| compound | symmetry | system | method | remark | cell volume per atom [A^3/atom] | experiment |
|---|---|---|---|---|---|---|
| tetragonal Ga$_4$Mg | I4/m, #87 | - | GGA-PBEsol | - | 18 | - |
| cubic GaAlTa$_6$ | Pm-3, #200 | - | GGA-PBEsol | - | 17 | - |
| trigonal Lu$_3$AsS$_2$ | P-3m1, #164 | - | DFT-LDA | - | 19 | - |
| monoclinic GaLaSe$_2$ | P2$_1$, #4 | under 4 GPa | HSE | - | 23 | - |
| rhombohedral CdZn$_3$O$_8$ | R-3, #148 | - | HSE | - | 10 | - |
| Be3ZnSe3Te | Pm | - | PET-OMat-S (machine-learned potential) | - | 20 | - |
| cubic Cu$_2$YMg | Fm-3m, #225 | - | DFT-LDA | - | 17 | - |
| rhombohedral Sc$_2$GeTe | R3m, #160 | - | GGA-PBEsol | - | 23 | - |
| rhombohedral YAsO$_3$ | R3m, #160 | - | HSE | - | 17 | - |
| rhombohedral Zn$_4$CdO$_5$ | R3m, #160 | (0001) plane strained biaxially by +2% | GGA-PBEsol | - | 13 | - |
| orthorhombic AlWO$_4$ | Cmmm, #65 | (001) plane strained biaxially by -2% | r²SCAN | - | 10 | unstrained AlWO4 (C2/m): volume 9.78 Å³/atom (diffraction) |
| tetragonal Rh$_3$Si | I4/mcm, #140 | - | PET-OMAD-S (machine-learned potential) | - | 13 | - |
| cubic RhPt$_3$ | Pm-3m, #221 | - | GGA-PBEsol | - | 15 | - |
| tetragonal Sn$_2$CaSe$_3$ | I4/mmm, #139 | - | optB88-vdW | - | 27 | - |
| rhombohedral SnCaTe$_2$ | R-3m, #166 | - | GGA-PBEsol | - | 32 | - |
| hexagonal Zn$_2$Pd$_4$YCa | P-6m2, #187 | - | GGA-PBEsol | - | 18 | - |
| InBiO4 | Cmmm | - | GGA-PBEsol | - | 13 | - |
| Nb2CrCu | Fm-3m | - | r²SCAN | - | 15 | - |
| orthorhombic AlCsSeS | Ama2, #40 | - | MS2 | - | 36 | - |
| tetragonal Ga$_2$Te$_5$ | I4/m, #87 | +1.2% strain applied along the [001] axis | PET-OMAD-S (machine-learned potential) | - | 30 | - |
| GeSiO3 | R-3 | - | DFT-LDA | doubtful: it relaxed to a cell whose proportions differ from the given one's by over 8% | 11 | - |
| rhombohedral Bi$_2$MgTe$_4$ | R-3m, #166 | - | PET-MAD-S 1.6+D3(BJ) (machine-learned potential) | - | 32 | - |
| tetragonal CuAg$_2$PSe$_4$ | I-4, #82 | - | SCAN0 | - | 23 | - |
| orthorhombic InGaNAs | Pmn2$_1$, #31 | - | PET-OMAD-S (machine-learned potential) | - | 19 | - |
| orthorhombic Al$_3$P$_2$As | Pmn2$_1$, #31 | - | GFN1-xTB (tight binding) | - | 21 | - |
| TiMo2AlN4 | P3m1 | - | r2SCAN+SOC | - | 12 | - |
| Lu4Pd3PtBi4 | P-43m | - | PET-OMat-S (machine-learned potential) | - | 25 | - |
| CdSnPSb | I212121 | - | PET-OMAD-S (machine-learned potential) | - | 29 | - |
| antiperovskite SnCa$_3$O | - | - | vdW-DF2 | - | 24 | volume 22.59 Å³/atom (diffraction) |
| NbCr3 | Immm | - | WC | - | 13 | - |
| AgGaO2 | I-42d | +2.4% uniaxial strain along [110] | r²SCAN | - | 14 | unstrained AgGaO2 (Pna21): volume 13.59 Å³/atom (293 K, diffraction) |
| cubic ScGd$_3$O | Pm-3m, #221 | under 6 GPa | SevenNet-0 (machine-learned potential) | not the ground state | 22 | - |